Calculated properties

trigonal Cr$_3$Al$_2$Ge (P$\bar{3}$m1) (double counting: fixed, bands: r2scan, kelvin: 600) was studied in r2SCAN+DMFT at 600 K with a fixed double counting, where its magnetic ions' share of the states at the poorer edge of the gap by DMFT, taken as 0 if there is no gap or a wide band sets it equals 0.00 %. Within r2SCAN+rVV10, a triclinic MoS$_4$(010) slab (P1) is found to have a surface energy of 0.1 J/m². Within r2SCAN+rVV10, monoclinic HfZnP (P2$_1$/m) is found to have a volume of 17 Å³ per atom. Within r2SCAN, rutile HfO2 (P42/mnm) (no spin) is found to have a density of 9.27 g/cm³ and a cohesive energy of 7.78 eV/atom. When HfO2 (phase not stated) is measured, the cohesive energy is 7.98 eV per atom (atomization enthalpy at 298 K, from measured heats, thermochemical cycle). When HfO2 (tetragonal, P42/nmc) is measured, the density is 10.1 g/cm³. monoclinic SrSc$_2$O$_2$ (C2/m) was studied in r2SCAN, where its calculated band gap equals 0.0 eV. VWSi2 (I4mm) was studied in r2SCAN, where its magnetic moment equals 0.0 μB per atom. Within r2SCAN+U, monoclinic Fe$_{11}$O$_{16}$ (P2/m) is found to have a density of 4.78 g/cm³ and an energy above competing phases of 71 meV/atom. YCoSi2 (P21/m) was studied in r2SCAN, where its density equals 5.25 g/cm³, its energy above competing phases equals -8 meV/atom, its cohesive energy equals 5.30 eV/atom and its states at Fermi level equals 0.37 per eV per atom. orthorhombic YW$_4$B (Pmmn) was studied in r2SCAN, where its density equals 14.07 g/cm³, its energy above competing phases equals 36 meV/atom and its states at Fermi level equals 0.39 per eV per atom. Within diffusion Monte Carlo on cohesion (with LDA's fixed nodes), tetragonal ZrOTe (P4/nmm) is found to have a cohesive energy by diffusion Monte Carlo of 6.15 eV per atom. TiMo6Se6S2 (R-3) was studied in r2SCAN, where its largest atomic moment equals 1.28 μB, its magnetisation equals 0.00 T, its size of the spin polarisation at Fermi level equals 0.00 % and its lead of parallel spins over the best other order equals -18 meV per magnetic atom. rhombohedral MgZn$_3$S$_4$ (R$\bar{3}$m) was studied in HSE06, where its calculated least direct gap equals 1.60 eV. In experiments on Zn0.75Mg0.25S (alloy, P63mc), the band gap is 3.95 eV (film, 300 K, optical transmission). Within r2SCAN+rVV10, tetragonal YZnAsO (P4/nmm) is found to have a volume of 17 Å³ per atom. Within r2SCAN+U, rhombohedral MnF$_2$ (R$\bar{3}$m) is found to have a shear modulus of 30 GPa and a Young's modulus of 78 GPa. Measurements on MnF2 (P42/mnm) find a shear modulus of 30 GPa (single crystal, Voigt-Reuss-Hill average of measured single-crystal constants). Within r2SCAN, Li4NbO5 (P-1) is found to have a formation energy of -2.3 eV per atom. Within r2SCAN, tetragonal Fe$_4$Ni$_2$Pt (P4/mmm) is found to have a formation energy of 0.0 eV per atom.